Ge1 P1 (No. 164), atomically thin sheet, number of layers: 1 | DFT-LDA | calculated smallest direct gap: 2.022 eV; vs experiment: bulk Ge1 P1 (C2/m): band gap 0.9 eV
Al1 Ba2 Pt1(11-20) surface (No. 160), slab thickness = 4.4 Å | HSEsol (remark: doubtful: it includes the strain energy of another functional's geometry) | γ_surf: 0.46 J/m^2